HoCu3Fe4O12 (Im-3): theory against experiment

Volume. Calculations give 9.95 Å³/atom with r2SCAN+U and 9.62 Å³/atom with r2SCAN. Experiment gives 9.78 Å³/atom (300 K, diffraction).